Simulation summary

Q: What does SevenNet-0 (machine-learned potential) give for IrO₂ (P4₂/mnm)?
A: The average volume per atom is 11.0 Å3/atom.
As measured, it has a volume of 10.68 Å³/atom (diffraction).

Task: estimate the PET-OMAD-S (machine-learned potential) result for Ag₂CuSn (C2/m) (at 0.5 GPa).
Answer: average volume per atom 17.2 Å3/atom

Q: What does GGA-PBE give for MnFe₂Ge (R3̄m) (+3% (0001) biaxial strain) (remark: doubtful)?
A: The average volume per atom is 12.1 Å3/atom.

Q: What does GGA-PBE give for monoclinic HfO₂?
A: The average volume per atom is 11.8 Å3/atom.
In the lab, it shows a volume of 11.53 Å³/atom (diffraction).